Calculated properties

tetragonal SnK2Cl6 (P4/mnc, #128), uniaxial strain ε = -3% along [001] by DFT-r2SCAN → V/N 28 Å3/atom [experiment: unstrained SnK2Cl6 (P4/mnc): volume 27.61 Å³/atom (diffraction)]